Q: What does HSEsol give for a (001)-oriented Au<sub>6</sub>Cu<sub>5</sub> surface (space group Immm) (11.8 Å film)?
A: The DOS within ~0.2 eV of E<sub>F</sub> is 0.228 states/eV per atom.

Task: estimate the DFT-r2SCAN result for Mo<sub>4</sub>C<sub>3</sub> (space group R3m).
Answer: unit-cell parameter a 3.014 Å, unit-cell parameter c 29.91 Å, calculated density 8.889 g/cm3, mean NN distance 2.134 Å and smallest interatomic separation 2.066 Å

Q: What does HSE12 give for a (10-10)-oriented MgZn<sub>2</sub>O<sub>3</sub> surface (space group P-3m1) (10.4 Å film)?
A: The ionization energy is 6.25 eV.

Q: What does DFT-HSE06 give for a (010)-oriented CaRhZn surface (space group Pnma) (8.7 Å film)?
A: The work function Φ is 3.29 eV.

Q: What does mBEEF give for Pd<sub>2</sub>Ni<sub>2</sub>Zn<sub>3</sub> (space group R-3m)?
A: The DOS within ~0.2 eV of E<sub>F</sub> is 0.490 states/eV per atom.

Q: What does PET-MAD-S 1.6 (machine-learned potential) give for Zr<sub>2</sub>HfTaC<sub>2</sub>N<sub>2</sub> (space group C2/m)?
A: The average volume per atom is 12.1 Å^3/atom.

Q: What does DFT-HSE06 give for a Hf-on-Cd substitution in chalcopyrite CdSiAs<sub>2</sub> (1 in 10)?
A: The theoretical largest energy gap near the Fermi level is 0.910 eV, the theoretical energy gap between occupied and unoccupied states is 0.261 eV, the total magnetic moment per cell is 2 μ_B and the highest spin moment of any atom is 0.718 μ_B.
In experiments on undoped CdSiAs2 (I-42d), the band gap is 1.55 eV.

Q: What does DFT-PBEsol give for a (100)-oriented ZrPd<sub>2</sub>Au surface (space group I4/mmm) (8.1 Å film)?
A: The DOS within ~0.2 eV of E<sub>F</sub> is 0.816 states/eV per atom.

Task: estimate the DFT-r2SCAN result for Hf<sub>2</sub>InTe<sub>4</sub> (space group P2/m).
Answer: unit-cell parameter a 6.948 Å, lattice constant b 4.019 Å and unit-cell parameter c 8.567 Å

Task: estimate the HSEsol result for a thin film exposing the (110) face of PtNiAl<sub>2</sub> (about 8 Å thick, with Fe for the outermost Al) (remark: doubtful: the cells may be in different spin or electronic states, so their differences needn't come from the stated change).
Answer: DOS within ~0.2 eV of E<sub>F</sub> 0.236 states/eV per atom and near-E<sub>F</sub> spin polarization 20.00 %

Task: estimate the MACE-MPA-0 (machine-learned potential) result for the (100) surface of Nb7Mo (space group I4/mmm) (4.6 Å film).
Answer: surface energy 2.06 J m⁻²

Q: What does PET-OMAD-S (machine-learned potential) give for ordered Hf<sub>2</sub>Zr<sub>1.5</sub>Ti<sub>1.5</sub>Rh (space group R-3m)?
A: The E<sub>f</sub> is -0.23 eV/atom.

Task: estimate the EV93 result for a (100)-oriented Hg<sub>2</sub>ZnO<sub>3</sub> surface (space group Cmc2<sub>1</sub>) (10.5 Å film).
Answer: theoretical energy gap 0.58 eV

Task: estimate the LDA+SOC result for a Zr-on-Mg substitution in antifluorite Mg<sub>2</sub>Ge (space group Fm-3m) (1 in 16) (remark: doubtful: the moment doesn't fit the electron count, so bands are partly filled on this k-mesh).
Answer: total magnetic moment per cell 1.177 μ_B, highest spin moment of any atom 0.276 μ_B and largest orbital moment magnitude on any atom 0.027 μ_B

Q: What does DFT (LDA) give for a (001)-oriented Ca<sub>8</sub>Y surface (space group I4/mmm) (10.9 Å film) (remark: doubtful: it includes the strain energy of another functional's geometry)?
A: The surface energy is 0.55 J m⁻².

Q: What does r2SCANh give for Te substituting for S (site 6 of 6) in Cd4Hg3S6Se (space group P1) (1 in 12)?
A: The theoretical largest energy gap near the Fermi level is 1.000 eV and the theoretical energy gap between occupied and unoccupied states is 1.000 eV.

Task: estimate the DFT-HSE06 result for the (100) surface of CaHfV2O8 (space group I-4m2) (7.0 Å film).
Answer: surface energy 0.41 J m⁻²

Q: What does DFT-HSE06 give for a (110)-oriented In<sub>8</sub>Sn<sub>3</sub> surface (space group C2/m) (8.7 Å film)?
A: The work function Φ is 3.94 eV.

Q: What does DFT-PBEsol give for KAgRuF6 (space group P312)?
A: The theoretical largest energy gap near the Fermi level is 1.925 eV and the theoretical energy gap between occupied and unoccupied states is 0.063 eV.

Task: estimate the DFT-PBEsol result for Sn substituting for Ga (site 2 of 3) in Ca2Pd3AuGa4 (space group C222) (1 in 12).
Answer: average nearest-neighbor distance at the 4-coordinate dopant site 2.654 Å and ΔV<sub>atom</sub>/V<sub>atom</sub> 0.765 %

Task: estimate the DFT-r2SCAN result for Hf<sub>5</sub>In (space group P4/mmm).
Answer: DOS within ~0.4 eV of E<sub>F</sub> 0.986 states/eV per atom

Q: What does DFT-r2SCAN give for a (100)-oriented TiPd<sub>7</sub> surface (space group I4/mmm) (5.8 Å film)?
A: The DOS within ~0.2 eV of E<sub>F</sub> is 0.848 states/eV per atom.

Task: estimate the vdW-DF3-opt2 result for the (100) surface of Ir3Zn (space group I4/mmm) (5.7 Å film).
Answer: DOS within ~0.2 eV of E<sub>F</sub> 1.101 states/eV per atom

Task: estimate the PBEsol+DMFT result for a neutral O vacancy in BaFeTeO<sub>6</sub> (space group P312) (27-atom cell).
Answer: largest local d moment surviving at long times in the paramagnet 4.674 μ_B and largest unscreened (instantaneous) d-shell local moment 4.703 μ_B